With r²SCAN+rVV10, we obtain for Ca4TiSn3Si4O20 (#2) a mass density of 4.33 g/cm3, an E_compound − E_competing phases of 1 meV/atom and a cohesive energy (E_coh) of 6.09 eV atom⁻¹.
Calculations on Cu3NbTe4 (#121) with r²SCAN+rVV10 yield a G-modulus of 12 GPa and a Young's modulus of 33 GPa.
With hybrid DFT (HSE06), we obtain for n = 3 Ruddlesden–Popper Sr4Ti3O10 a formation energy per atom of -3.23 eV atom⁻¹.
Calculations on Sn4SbTe7 (P-3m1) with vdW-DF3-opt2 yield a mass density of 6.44 g/cm3, an E_compound − E_competing phases of 26 meV/atom and a density of states at the Fermi level of 0.47 per eV per atom.
Calculations on TcP3 (#62) with r²SCAN+rVV10 yield a mean atomic volume of 15.3 Å³ per atom.
With DFT (r2SCAN), we obtain for AuHf12Sn3O32 (P1) a mean atomic volume of 12.2 Å³ per atom.
Calculations on NiRh3B3 (#148) with DFT (r2SCAN) yield a mass density of 9.19 g/cm3, an E_compound − E_competing phases of 45 meV/atom, a cohesive energy (E_coh) of 5.99 eV atom⁻¹ and a density of states at the Fermi level of 0.31 per eV per atom.
Calculations on the hexagonal cadmium(II) sulfide (10-10) surface with r²SCAN+rVV10 yield an E_vac − E_CBM (semilocal DFT) of 4.74 eV and an ionization energy (IE) calculated with a semilocal XC functional of 6.35 eV. When CdS (P63mc) is measured, the electron affinity is 4.8 eV (single crystal, photoemission) and the ionisation energy is 7.26 eV (photoemission).
Calculations on BiB31N32 (#44) with HSE06+D3 yield a mean atomic volume of 9.2 Å³ per atom.
Calculations on Si24OSe47 (#1) with hybrid DFT (HSE06) yield a calculated VBM–CBM gap of 2.48 eV.
Calculations on Na2ZrTe3 (#12) with DFT (r2SCAN) yield an optical dielectric constant calculated with r2SCAN of 8.73.
With DFT (r2SCAN), we obtain for the ZrNiSi (2 0 1) surface (#62) (ISPIN = 1) an E_surf of 2.33 J/m2.